{"formula": "NiPdZn10", "sg": "No. 44", "xc": "HSE06", "volume per atom [A^3/atom]": 14.0}
{"formula": "SbAs3Se6", "sg": "P21/m", "case": "+1.6% uniaxial strain along [100], other dimensions held", "xc": "r²SCAN+D3(BJ)", "orientationally averaged effective hole mass (harmonic average) [m0]": 0.539, "energy relative to the unstrained structure [meV/atom]": 0.782, "uniaxial stress (+ tensile, − compressive) [GPa]": 0.661}
{"formula": "Sr3MoO6", "sg": "No. 12", "case": "under 20 GPa pressure", "xc": "mBJ", "median optical transition energy E_med [eV]": 9.318}
{"formula": "Mg7MnO8", "sg": "No. 123", "case": "uniaxially strained by -0.5% along [110]", "xc": "PBEsol", "volume per atom [A^3/atom]": 9.5}
{"formula": "In2SbAs", "sg": "No. 187", "case": "under 3 GPa pressure", "lab value": "InAs0.50Sb0.50 (alloy, zinc blende, F-43m): band gap = 0.11 eV (film, 5 K, magneto-infrared transmission)", "xc": "HSE06", "calculated band-gap energy [eV]": 0.00}
{"formula": "InGaAl3P5", "sg": "R3m", "case": "+1.2% biaxial strain in the (0001) plane", "xc": "SCAN", "orientationally averaged effective hole mass (harmonic average) [m0]": 0.345, "energy relative to the unstrained structure [meV/atom]": 3.842, "avg. in-plane stress (+ = tension) [GPa]": 2.323}
{"formula": "ZnGaAlSe3Te", "sg": "P1", "xc": "r²SCAN", "average electron effective mass [m0]": 0.19}
{"formula": "Y4CoRh5Sn4", "sg": "No. 6", "xc": "PBEsol", "volume per atom [A^3/atom]": 19.4}
{"formula": "InMnVF6", "sg": "No. 149", "xc": "mBEEF", "volume per atom [A^3/atom]": 17.1}
{"formula": "Ir8Ni", "sg": "No. 139", "case": "under 10 GPa pressure", "xc": "r²SCAN", "volume per atom [A^3/atom]": 13.6}
{"formula": "beta-SnS", "sg": "No. 63", "case": "-1% (010) biaxial strain", "lab value": "unstrained SnS (orthorhombic, Pnma): electron mass = 0.45 m_e (density-of-states)", "xc": "mBJ", "average electron effective mass [m0]": 0.27}
{"formula": "YLuCu2Te4", "sg": "No. 10", "xc": "r²SCAN", "median optical transition energy E_med [eV]": 3.634}
{"formula": "C6H8N10O10", "sg": "No. 2", "xc": "HSE06+D3", "distance from hydrogen to the furthest atom in its first coordination sphere [Å]": 1.028}
{"formula": "MnFeZrGe2", "sg": "No. 119", "case": "under 3 GPa pressure", "xc": "PBEsol", "relative change in volume ΔV/V0 [%]": -1.737}
{"formula": "BaVO3", "sg": "No. 65", "xc": "r²SCAN+rVV10", "formation energy from the elements [eV atom⁻¹]": -3.02}
{"formula": "karrooite (MgTi2O5)", "lab value": "band gap = 3.6 eV (298 K)", "xc": "LDA", "calculated min. direct gap [eV]": 2.868}
{"formula": "CaPdGa", "sg": "No. 14", "xc": "MACE-MPA-0 (machine-learned potential)", "volume per atom [A^3/atom]": 21.5}
{"formula": "MgMn4Ga3", "sg": "No. 166", "xc": "PET-OMat-S (machine-learned potential)", "formation energy from the elements [eV atom⁻¹]": -0.03}
{"formula": "tetragonal SrZrO3", "sg": "I4/mcm", "case": "at 3 GPa", "xc": "r²SCAN", "orientationally averaged effective hole mass (harmonic average) [m0]": 2.529}
{"formula": "CuSiO3", "sg": "Pmma", "case": "-1.6% biaxial strain in the (001) plane", "lab value": "CuSiO3 (orthorhombic, CuGeO3 type, Pmma): a = 8.774, b = 2.833, c = 4.636 Å (powder, standard setting, X-ray diffraction, on the paper's own axes)", "xc": "r²SCAN+D3(BJ)", "remark": "not the ground state", "unit-cell edge length a [Å]": 8.473, "cell length b [Å]": 2.787, "c-axis lattice parameter [Å]": 4.696, "crystal density [g/cm^3]": 4.183, "nearest-neighbor distance averaged over all atoms [Å]": 1.682, "shortest bond length from Si to its first coordination sphere [Å]": 1.616}
{"formula": "Ni5Pd", "sg": "No. 123", "xc": "r²SCAN+SOC", "density of states within about 0.2 eV of the Fermi energy [states/eV per atom]": 1.331, "largest on-site spin moment [Bohr magnetons]": 0.775, "maximum absolute local orbital moment [Bohr magnetons]": 0.055}
{"formula": "PbTaNO2", "sg": "No. 99", "xc": "PBEsol", "orientationally averaged effective hole mass (harmonic average) [m0]": 0.325}
{"formula": "VBAsO", "sg": "No. 129", "xc": "SCAN+rVV10", "formation energy from the elements [eV atom⁻¹]": -0.58}
{"formula": "LaTaO4", "sg": "No. 36", "case": "shear strain of +1.5% between the [001] and [100] directions", "xc": "PBEsol", "average electron effective mass [m0]": 1.47}